{"formula": "CdTe2", "sg": "Pa-3", "xc": "hybrid DFT (HSE06)", "calculated bandgap [eV]": 1.1, "measured": "CdTe2 (Pa-3): band gap 1.08 eV (film, indirect gap)"}
{"formula": "monoclinic Co35BO36", "sg": "Pm", "xc": "r2SCAN+U", "bulk modulus K [GPa]": 144}
{"formula": "tetragonal Ba2Sc8Co3Ir5", "sg": "I4/mmm", "xc": "DFT (r2SCAN)", "bulk modulus K [GPa]": 36}
{"formula": "(112)-oriented tetragonal Mn2AlSi surface", "sg": "I4/mmm", "xc": "RPBE", "E_ads(H) from RPBE [eV]": -0.39, "E_ads(N) from RPBE [eV]": -0.28, "hydrogen adsorption energy minus nitrogen adsorption energy calculated with the RPBE functional [eV]": -0.11}
{"formula": "cubic Na3CuMgMo3O12", "sg": "Ia-3", "xc": "the study of doping limits (r2SCAN, against HSE06's band edges)", "CBM energy minus n-type Fermi-level pinning energy [eV]": 1.71}
{"formula": "(112)-oriented tetragonal WNi6Ge surface", "sg": "P4/mmm", "case": "slab: large", "xc": "DFT (r2SCAN)", "H adsorption energy (r2SCAN) [eV]": -0.96, "Cl adsorption energy (r2SCAN) [eV]": -1.73, "r2SCAN-calculated ΔΔE_ads(H − Cl) [eV]": 0.77}
{"formula": "tetragonal CoSc2O4", "sg": "P4122", "xc": "r2SCAN+U", "remark": "the magnetic order is undecided", "maximum atomic magnetic moment μ_max [μ_B]": 2.61, "net magnetization [T]": 0.42, "energy of the lowest non-ferromagnetic order relative to the ferromagnetic state [meV per magnetic atom]": -1}
{"formula": "hexagonal Ti2TaN3", "sg": "P63/mmc", "xc": "DFT (r2SCAN)", "G-modulus [GPa]": 216, "E-modulus [GPa]": 529}
{"formula": "(010)-oriented orthorhombic K2CdZnP2 surface", "sg": "Pmmn", "xc": "DFT (r2SCAN)", "E_vac − E_VBM [eV]": 0.9}
{"formula": "cubic Ca3CdSe3S", "sg": "Pm-3m", "xc": "DFT (r2SCAN)", "density ρ [g/cm3]": 4.22, "energy relative to competing phases [meV/atom]": 50, "E_coh [eV atom⁻¹]": 4.15}
{"formula": "monoclinic Nb31WGe15B", "sg": "Cm", "xc": "DFT (r2SCAN)", "G-modulus [GPa]": 102, "E-modulus [GPa]": 261}
{"formula": "Sc2Se3", "sg": "Fddd", "xc": "hybrid DFT (HSE06)", "calculated Eg (direct) [eV]": 1.39, "calculated band gap with SOC [eV]": 1.22, "measured": "band gap 2.13 eV"}
{"formula": "orthorhombic Ba2LaO3", "sg": "Immm", "xc": "DFT (r2SCAN)", "V/N [A^3/atom]": 20}
{"formula": "B2 RuAl", "sg": "Pm-3m", "xc": "DFT (r2SCAN)", "V/N [A^3/atom]": 13, "measured": "volume 13.39 Å³/atom (diffraction)"}
{"formula": "(10-17)-oriented rhombohedral LiSbTe2 surface", "sg": "R-3m", "xc": "r2SCAN+rVV10", "surface energy [J m-2]": 0.4}
{"formula": "Be3GeTe5", "sg": "P1", "case": "(111) surface", "xc": "r2SCAN+rVV10", "remark": "may be polar", "surface energy [J m-2]": 0.5}
{"formula": "rhombohedral Ba4Bi2S7", "sg": "R-3m", "case": "neutral Bi vacancy, μ_Bi at the Bi-rich limit", "xc": "r2SCAN+rVV10", "E_form [eV]": 2.4}
{"formula": "tetragonal CdIn2GeN4", "sg": "I-4", "xc": "DFT (r2SCAN)", "V/N [A^3/atom]": 14}
{"formula": "orthorhombic CoNiPt", "sg": "Imm2", "xc": "DFT (r2SCAN)", "magnetic moment per atom [μ_B/atom]": 1.0}
{"formula": "tetragonal Be4ThN4", "sg": "P4/nbm", "case": "neutral N vacancy", "xc": "DFT (r2SCAN)", "net magnetic moment of the vacancy supercell relative to the pristine supercell [μ_B]": 1}
{"formula": "tetragonal TiV4Ag", "sg": "P4/nmm", "xc": "DFT (r2SCAN)", "magnetic moment per atom [μ_B/atom]": 0.0}
{"formula": "tetragonal Sr23Si8XeO40", "sg": "P4", "xc": "hybrid DFT (HSE06)", "calculated Eg (direct) [eV]": 3.56}
{"formula": "rhombohedral Ti32CuC28", "sg": "R32", "xc": "DFT (r2SCAN)", "density ρ [g/cm3]": 4.84, "E_coh [eV atom⁻¹]": 6.95, "total DOS at the Fermi energy [per eV per atom]": 0.322}
{"formula": "rhombohedral MgNi7Si4O16", "sg": "R-3m", "xc": "r2SCAN+U", "density ρ [g/cm3]": 5.10, "energy relative to competing phases [meV/atom]": 7}
{"formula": "Cs7Ca2H11", "sg": "I4/mmm", "xc": "r2SCAN+rVV10", "G-modulus [GPa]": 9, "E-modulus [GPa]": 23}
{"formula": "rhombohedral PbLa2O4", "sg": "R-3m", "xc": "r2SCAN+U", "density ρ [g/cm3]": 7.68, "energy relative to competing phases [meV/atom]": 93}
{"formula": "tetragonal Bi2NiO6", "sg": "P42/mnm", "xc": "r2SCAN+U", "density ρ [g/cm3]": 8.38, "energy relative to competing phases [meV/atom]": 13}
{"formula": "hexagonal NaTa3N4", "sg": "P63/mmc", "xc": "DFT (r2SCAN)", "density ρ [g/cm3]": 11.49, "E_coh [eV atom⁻¹]": 6.57, "total DOS at the Fermi energy [per eV per atom]": 0.499}
{"formula": "rhombohedral La4PdCu2Si3HCl", "sg": "R3m", "xc": "PBEsol, for its lowest face", "surface energy γ [J m-2]": 0.35, "electron work function [eV]": 3.36}
{"formula": "PbNb2S4", "sg": "R-3m", "xc": "r2SCAN+rVV10", "bulk modulus K [GPa]": 60}
{"formula": "orthorhombic CaMg2Te3", "sg": "Pnnm", "xc": "r2SCAN+rVV10", "density ρ [g/cm3]": 3.98, "energy relative to competing phases [meV/atom]": 70, "E_coh [eV atom⁻¹]": 3.47}
{"formula": "rhombohedral PmAl3", "sg": "R-3m", "xc": "DFT (r2SCAN)", "ΔHf [eV atom⁻¹]": -0.5}